According to optB88-vdW, trigonal CsLiGeF6 (space group P312) (under biaxial strain of -1.5% in the (0001) plane) has an atomic volume of 16.5 A^3/atom.

According to HSEsol, trigonal YScCu2Ga2 (space group P-3m1) (external pressure of 3 GPa) has an atomic volume of 17.0 A^3/atom.

According to BEEF-vdW, monoclinic InGa2Te2 (space group Cm) has an atomic volume of 29.7 A^3/atom.

According to DFT (PBEsol), Cs3PS3 (space group R3m) has an atomic volume of 32.5 A^3/atom.

Experiment gives NiSi2 (Fm-3m) a volume of 13.17 Å³/atom (diffraction). At the r2SCAN+rVV10 level, CaF2-type nickel disilicide shows an atomic volume of 12.9 A^3/atom.

At the PET-MAD-S 1.6 (machine-learned potential) level, Li2AuAs (space group Cmcm) shows an atomic volume of 17.5 A^3/atom.

According to DFT (PBEsol), GaAlSSe2 (space group Cc) has an atomic volume of 23.5 A^3/atom.

At the DFT (PBEsol) level, pyrochlore Lu2V2O7 (external pressure of 12 GPa) shows an atomic volume of 10.3 A^3/atom.

At the SevenNet-l3i5+D3(BJ) (machine-learned potential) level, monoclinic CdSbO2F (space group P21/m) (under biaxial strain of +0.5% in the (100) plane) shows an atomic volume of 15.7 A^3/atom.

As measured, Sn (Fd-3m) has a volume of 34.19 Å³/atom (diffraction). At the DFT (r2SCAN) level, alpha-tin (space group Fd-3m) shows an atomic volume of 35.4 A^3/atom.

At the hybrid DFT (HSE06) level, NaCrTiS4 (space group Cm) (at 2.5 GPa) shows an atomic volume of 19.4 A^3/atom.

According to DFT-LDA, hexagonal CuAg (space group P-6m2) has an atomic volume of 13.7 A^3/atom.

According to DFT (PBEsol), rhombohedral Cd5S3SeTe (space group R3m) has an atomic volume of 27.1 A^3/atom.

According to MACE-MPA-0 (machine-learned potential), tetragonal SrIrFeB2 (space group I-4m2) has an atomic volume of 16.0 A^3/atom.

At the DFT (PBEsol) level, rhombohedral In4BP5 (space group R3m) shows an atomic volume of 22.6 A^3/atom.

At the SevenNet-l3i5+D3(BJ) (machine-learned potential) level, wurtzite beryllium sulphide (under biaxial strain of -1.5% in the (11-20) plane) shows an atomic volume of 13.8 A^3/atom.

Experimentally, In2Te3 (F-43m) has a volume of 35.18 Å³/atom (diffraction). At the DFT (PBEsol) level, rhombohedral diindium tritelluride (space group R-3c) shows an atomic volume of 31.9 A^3/atom.

According to rev-vdW-DF2, α-oxygen (external pressure of 1.5 GPa) has an atomic volume of 14.8 A^3/atom.

At the DFT (r2SCAN) level, tetragonal YVSe4 (space group I41/a) shows an atomic volume of 25.2 A^3/atom.

Experimentally, HfPt (Pm-3m) has a volume of 16.85 Å³/atom (diffraction). According to DFT (PBEsol), tetragonal HfPt (space group P4/nmm) has an atomic volume of 18.4 A^3/atom.

According to r2SCAN+D3(BJ), tetragonal Ag2RaSiS4 (space group I-42m) has an atomic volume of 23.3 A^3/atom.

At the DFT (r2SCAN) level, tetragonal Hg4SSeTe2 (space group I-42m) (ε_[110] = +1.2%, uniaxial) shows an atomic volume of 31.6 A^3/atom.

At the hybrid DFT (HSE06) level, PbSiCSn (space group R3m) shows an atomic volume of 22.1 A^3/atom.

At the DFT (PBEsol) level, orthorhombic MgCdSSe (space group Pmm2) (under biaxial strain of -0.8% in the (010) plane) shows an atomic volume of 25.1 A^3/atom.

At the rVV10 level, monoclinic SnTiO3 (space group P21/m) (under biaxial strain of -1.2% in the (010) plane) shows an atomic volume of 14.7 A^3/atom.

At the PET-OMat-S (machine-learned potential) level, tetragonal Mo2NbRu2Cu (space group P4mm) shows an atomic volume of 14.9 A^3/atom.

According to AM05+U, trigonal CdCo2O3 (space group P3m1) (remark: not the ground state) has an atomic volume of 13.1 A^3/atom.

Experiment gives unstrained Se (P3121) a volume of 27.26 Å³/atom (diffraction). At the r2SCAN+D3(BJ) level, gray selenium (under biaxial strain of -2.25% in the (10-10) plane) shows an atomic volume of 27.0 A^3/atom.

At the DFT (r2SCAN) level, tetragonal Au2AgZn (space group P4/mmm) (external pressure of 6 GPa) shows an atomic volume of 15.8 A^3/atom.

According to DFT (PBEsol), monoclinic Sn3SSeTe (space group Cm) has an atomic volume of 26.8 A^3/atom.

According to hybrid DFT (HSE06), Ta3Mo5 (space group Fmmm) has an atomic volume of 16.2 A^3/atom.

At the PET-OMat-S (machine-learned potential) level, BaMg2O3 (space group Immm) shows an atomic volume of 13.7 A^3/atom.